{"formula": "scheelite-type GeO₄Zr", "case": "uniaxial strain ∥ [001]: +0.75%", "xc": "SevenNet-l3i5 (machine-learned potential)", "mean atomic volume [Å³/atom]": 10.9, "experimental value": "unstrained GeO4Zr (I41/a): volume 10.41 Å³/atom (diffraction)"}
{"formula": "La2FeAlO6", "sg": "R-3", "case": "+1.6% biaxial strain in the (0001) plane", "xc": "rSCAN", "remark": "doubtful: the run may have ended in a false, metastable or unconverged electronic or spin state", "computed band-gap energy [eV]": 1.43}
{"formula": "Al₃In₅N₈", "sg": "#12", "case": "+1% (010) biaxial strain, out-of-plane dimension fixed", "xc": "GGA-PBEsol", "computed E_g^dir [eV]": 1.105}
{"formula": "CuSScSe", "sg": "#25", "xc": "rSCAN", "remark": "doubtful: it includes the strain energy of another functional's geometry", "E_f [eV atom⁻¹]": -1.26}
{"formula": "BN", "sg": "F-43m", "case": "+2.4% uniaxial strain along [110]", "xc": "GW (G0W0 from PBE)", "computed band-gap energy [eV]": 5.72, "experimental value": "unstrained BN (cubic, F-43m): band gap 6.4 eV"}
{"formula": "SnSb2Te4", "case": "sheet, -1.2% biaxial strain in its plane", "xc": "GGA-PBE", "energy relative to the unstrained structure [meV per atom]": 2.581, "avg. in-plane σ_2D (tension > 0) [N/m]": -1.262}
{"formula": "Hf₂NbO₈Zr", "sg": "#21", "xc": "AM05", "average DOS within approximately ±0.4 eV of the Fermi level [states/eV per atom]": 0.508}
{"formula": "Cs2HfCl6", "sg": "Fm-3m", "xc": "GGA-PBE", "density [g/cm³]": 3.529, "mean NN distance [Å]": 2.761, "a [Å]": 10.73, "average nearest-neighbor distance at the 6-coordinate Hf site [Å]": 2.464, "experimental value": "density 3.9 g/cm³ (single crystal), a = 10.421 Å (300 K, powder X-ray diffraction)"}
{"formula": "Al₂Ga", "sg": "#15", "xc": "GGA-PBE", "average DOS within approximately ±0.2 eV of the Fermi level [states/eV per atom]": 0.379}
{"formula": "rhombohedral KNbO3", "sg": "R3m", "case": "+2% uniaxial strain along [11-20]", "xc": "GGA-PBEsol", "average electron effective mass [m₀]": 0.49}
{"formula": "corundum-type Mg4Ta2O9", "sg": "P-3c1", "case": "-2.4% biaxial strain in the (11-20) plane", "xc": "r²SCAN", "m_h* (harmonic average over directions) [m₀]": 1.256, "energy relative to the unstrained structure [meV per atom]": 13.05, "average in-plane normal stress (+ tensile, − compressive) [GPa]": -8.114}
{"formula": "Br₇Ga₄", "sg": "#166", "xc": "HSE06@PBE", "computed band-gap energy [eV]": 2.87}
{"formula": "CdMgSSe", "sg": "#156", "xc": "DFT-LDA", "mean atomic volume [Å³/atom]": 24.4}
{"formula": "BCu₆V₆", "sg": "#227", "xc": "GGA-PBE", "magnetic moment per atom [μB per atom]": 0.00}
{"formula": "NZr", "sg": "#194", "case": "-1.5% (112̄0) biaxial strain, out-of-plane dimension fixed", "xc": "WC", "average DOS within approximately ±0.2 eV of the Fermi level [states/eV per atom]": 0.258}
{"formula": "BHf₆Sn₂", "sg": "#189", "xc": "GGA-PBE", "average DOS within approximately ±0.2 eV of the Fermi level [states/eV per atom]": 0.471}